Calculated properties

formula; symmetry; case; theory; remark; result; experiment
monoclinic F4Se3TeY4; Cm; -; DFT-r2SCAN; -; "mean electronic relative permittivity 5.388; long-wavelength refractive index (mean over directions) 2.321"; -
orthorhombic cesium lead bromide; -; +0.8% [001] uniaxial strain; DFT-r2SCAN; -; volume 38.6 Å³ per atom; unstrained CsPbBr3 (Pnma): volume 39.66 Å³/atom (293 K, diffraction)
tetragonal AgZr3; I4/mmm; same cell size and shape as MgZr3; DFT-PBEsol; -; "density of states within about 0.2 eV of the Fermi level 1.214 states/eV per atom; mean Fermi velocity 2.605 10⁵ m/s; Drude plasma energy (mean over directions) 3.547 eV; Drude plasma energy (in the basal plane) 3.544 eV; Drude plasma energy (along c) 3.554 eV; resistivity times mean free path, ρλ (mean over directions) 12.61 10⁻¹⁶ Ω m²"; -
zinc-blende indium phosphide; F-43m; +2.4% strain along [110], no Poisson relaxation; DFT-PBEsol; -; "energy relative to the unstrained cell 5.160 meV/atom; uniaxial stress, positive in tension 2.664 GPa"; -
rhombohedral AlGa3SrY; R3m; -; DFT (LDA); -; energy of formation -0.50 eV per atom; -
tetragonal C5Si4Ti; I-4m2; -; mBEEF; doubtful; mean electron mass 1.92 electron masses; -
monoclinic Ge5P6Sn; Cm; at 3 GPa; DFT (LDA); -; density of states within about 0.4 eV of the Fermi level 0.101 states/eV per atom; -
tetragonal Ir2NbTiY; I-4m2; -; PET-OMat-S (machine-learned potential); without LO-TO splitting; top optical phonon 274 cm⁻¹; -